Computed values

[LDA] Bi2SeTe2, sheet: calculated energy gap = 0.85 eV
[PBEsol] Fe3Co2Ni7 (Pmm2), biaxial ε∥ = +2.4%, (001) plane: lattice parameter a = 3.562 angstrom, lattice constant b = 3.575 angstrom, cell length c = 10.17 angstrom, ρ = 8.931 g/cm^3, average nearest-neighbor distance ⟨dNN⟩ = 2.449 angstrom, shortest Fe nearest-neighbour distance = 2.435 angstrom
[r²SCAN] MgCd2Zn3O6 (P3m1): calculated energy gap = 0.43 eV
[PW91] PdPtGe (Amm2), under +3.6% shear between [010] and [001]: electronic density of states near the Fermi level (within about 0.2 eV) = 0.235 states/eV per atom
[rev-vdW-DF2] CrSSe (P3m1), biaxial ε∥ = -0.5%, (0001) plane: electronic density of states near the Fermi level (within about 0.4 eV) = 0.606 states/eV per atom, spin polarization near the Fermi level = 75.04 %, maximum site-projected spin moment = 2.403 Bohr magnetons, E(ε) − E(0) = 0.382 meV atom⁻¹, average in-plane stress (σxx + σyy)/2 (tensile > 0) = -0.685 GPa
[PET-OMat-S (machine-learned potential)] Cs2NaCoF6 (Fm-3m) (remark: without LO-TO splitting): highest optical phonon frequency at Γ = 454 cm^-1
[r²SCAN] In2Al4AsPSb4 (P3m1), under +2.25% shear between [1-100] and [11-20] (remark: doubtful: it includes the strain energy of another functional's geometry): E(ε) − E(0) = 1.187 meV atom⁻¹
[PBE] Sn3GeSi2N8 (Pm), biaxial ε∥ = +0.5%, (100) plane: E(ε) − E(0) = 0.372 meV atom⁻¹, average in-plane stress (σxx + σyy)/2 (tensile > 0) = 0.980 GPa
[PBEsol] ZrPbS (P4/nmm), -4.5% biaxial strain in the (001) plane, other dimensions held: density of states at the Fermi level = 0.396 states/eV per atom, E(ε) − E(0) = 78.59 meV atom⁻¹, average in-plane stress (σxx + σyy)/2 (tensile > 0) = -14.83 GPa
[PBE] HfZrN2 (C2/m), +3% [001] uniaxial strain, lateral dimensions fixed: average nearest-neighbor distance ⟨dNN⟩ = 2.287 angstrom, shortest N nearest-neighbour distance = 2.277 angstrom, longest N bond length in the first coordination shell = 2.366 angstrom
[MACE-MPA-0 (machine-learned potential)] WTa2Ge2Si4 (C2): lowest Γ-point phonon frequency excluding acoustic modes (imaginary reported as negative) = 115.7 cm^-1
[LDA] L10 ZnPd (P4/mmm): cell volume per atom = 13.4 Å3/atom [measured: volume = 14.06 Å³/atom (diffraction)]
[PBE+D3(BJ)] SbVSe4 (P-6m2): spin polarization near the Fermi level = -21.94 %, maximum site-projected spin moment = 0.933 Bohr magnetons
[rigid-ion Morse (force field)] Ca2ZrTiO6 (P4mm) (remark: doubtful: it relaxed to a cell whose proportions differ from the given one's by over 8%): isotropic shear modulus μ (Hill approximation) = 82.49 GPa, VRH-averaged elastic modulus E = 209.9 GPa, energy per atom referenced to the P4/mmm structure = -14.65 meV atom⁻¹, VRH Poisson's ratio = 0.272, vL (polycrystal) = 8.014 km s⁻¹, shear sound speed (polycrystalline) = 4.483 km s⁻¹
[PBE] hafnium orthosilicate (F-43m): cell volume per atom = 23.8 Å3/atom [measured: HfSiO4 (I41/amd): volume = 10.73 Å³/atom (diffraction)]
[GFN1-xTB (tight binding)] willemite-II Si3N4 (I-43d), +1.5% biaxial strain in the (111) plane: cell volume per atom = 10.6 Å3/atom [measured: unstrained Si3N4 (P63/m): volume = 10.39 Å³/atom (150 K, diffraction)]